orthorhombic NbCu₃Al in Cmcm, under uniaxial strain of +0.75% in the [001] direction | DFT (r2SCAN) | lattice parameter a: 4.176 Å | lattice parameter b: 15.38 Å | unit cell dimension c: 4.190 Å | D_calc: 7.663 g/cm^3 | mean nearest-neighbor separation: 2.558 Å | shortest Nb–X distance (X in the first shell): 2.623 Å
triclinic C₁₆H₄F₆P₂O₂ in P-1 | r2SCAN+D3(BJ) (remark: doubtful: two programs disagree under rVV10) | lattice parameter a: 3.733 Å
double perovskite Ba2MnMoO6 in Fm-3m | DFT (r2SCAN) | lattice parameter a: 8.187 Å | D_calc: 6.313 g/cm^3 | mean nearest-neighbor separation: 2.147 Å [experimental value: a = 8.163 Å (1.5 K, high-resolution neutron powder diffraction)]
orthorhombic Pd₂Se₃ in Cmcm | r2SCAN+rVV10 | lattice parameter a: 6.102 Å | lattice parameter b: 12.77 Å | unit cell dimension c: 5.861 Å | D_calc: 6.543 g/cm^3 | mean nearest-neighbor separation: 2.432 Å
monoclinic Cd₂Zr₃O₈ in C2/m | hybrid DFT (HSE06) | lattice parameter a: 10.70 Å | lattice parameter b: 6.437 Å | unit cell dimension c: 5.529 Å | D_calc: 5.622 g/cm^3 | mean nearest-neighbor separation: 2.096 Å | cell angle beta (conventional cell): 103.5 deg
PbSiP2 in P3m1, -1.5% biaxial strain in the (0001) plane | rev-vdW-DF2 | lattice parameter a: 3.693 Å | unit cell dimension c: 8.640 Å | D_calc: 4.836 g/cm^3 | mean nearest-neighbor separation: 2.354 Å | shortest Pb–X distance (X in the first shell): 2.636 Å | maximum first-shell Pb–neighbour separation r_max: 2.636 Å
rhombohedral cesium hexafluorouranate(V) in R-3 | DFT-PBEsol | lattice parameter a: 8.104 Å | unit cell dimension c: 8.386 Å | D_calc: 5.065 g/cm^3 | mean nearest-neighbor separation: 2.203 Å [experimental value: a = 8.028 Å (powder X-ray diffraction)]
Ta3NbW2Ag2 in Pmm2, at 3 GPa | DFT (r2SCAN) | lattice parameter a: 3.277 Å | lattice parameter b: 6.556 Å | unit cell dimension c: 6.350 Å | D_calc: 14.84 g/cm^3 | mean nearest-neighbor separation: 2.777 Å | shortest W–X distance (X in the first shell): 2.746 Å